Simulation summary

- NdFeSi3 (space group I4mm): r2SCAN+rVV10 volume 16.3 Å³/atom
- C6F8 (space group P2_1/c): r2SCAN+D4 volume 12.3 Å³/atom; vs experiment: volume 12.88 Å³/atom (100 K, diffraction)
- Sc5Ru4Pb (space group R-3m): r²SCAN volume 17.6 Å³/atom
- LaMg2Bi2 (space group P-3m1): r²SCAN volume 30.9 Å³/atom
- Bi8Se3 (space group R-3m): r2SCAN+rVV10 volume 32.3 Å³/atom
- Cu2ZnSiSe3S (space group P1): r²SCAN volume 20.3 Å³/atom
- Fe6GaSi (space group P4/mmm): r²SCAN volume 11.7 Å³/atom
- Mn3Si2Se6 (space group P-31c): r2SCAN+rVV10 volume 22.0 Å³/atom
- ScV2O6 (space group Cm): r2SCAN+U volume 13.4 Å³/atom
- Li2RhO3 (lithium rhodate(IV)) (space group C2/m): r²SCAN volume 8.8 Å³/atom
- CsNbB2O6 (space group Pmn2_1): HSE06 volume 14.9 Å³/atom; vs experiment: volume 14.58 Å³/atom (diffraction)
- delafossite copper(I) ferrite: HSE06 volume 11.4 Å³/atom; vs experiment: volume 11.41 Å³/atom (diffraction)
- Th2NiC2 (space group I4/mmm): r²SCAN volume 17.5 Å³/atom
- V2Si2O7 (space group P-1): r²SCAN volume 10.8 Å³/atom
- FeAl5 (space group I4/mcm): r²SCAN volume 15.7 Å³/atom
- Fe3Si2O8 (space group P2_1/c): r2SCAN+U volume 11.0 Å³/atom
- MnFeGa2 (space group P4/mmm): r²SCAN volume 13.5 Å³/atom
- Mg8Pd2Pt (space group Immm): r²SCAN volume 18.2 Å³/atom
- pyrochlore neodymium zirconium oxide: r²SCAN volume 13.9 Å³/atom; vs experiment: volume 13.86 Å³/atom (diffraction)
- MgV6O5F19 (space group P1): r2SCAN+U volume 12.9 Å³/atom
- Ba3Ca2Si2N6 (space group C2/c): r2SCAN+rVV10 volume 17.0 Å³/atom
- FeAlCrO4 (space group Imma): HSE06 volume 10.0 Å³/atom
- LiNbO3-type magnesium metastannate: HSE06 volume 11.1 Å³/atom
- Pd4Zn3Al (space group I4/mmm): r²SCAN volume 14.0 Å³/atom
- wurtzite-stannite Cu2CdSiS4: HSE06 volume 19.5 Å³/atom; vs experiment: volume 19.24 Å³/atom (diffraction)
- Li8La4TiNb7O28 (space group Cm): r²SCAN volume 11.8 Å³/atom
- MgAl10O16 (space group R3m): r²SCAN volume 9.3 Å³/atom
- YRhGa (space group Pnma): PBEsol volume 18.4 Å³/atom
- Rh2AgZn3 (space group Cmmm): r²SCAN volume 13.9 Å³/atom
- ScTiCo2 (space group Fm-3m): r²SCAN volume 14.3 Å³/atom
- YbMnO3 (space group Pnma): HSE06 volume 11.1 Å³/atom; vs experiment: volume 11.02 Å³/atom (diffraction)
- CrVO4-type vanadium(III) orthophosphate: r2SCAN+U+rVV10 volume 10.6 Å³/atom; vs experiment: volume 10.65 Å³/atom (diffraction)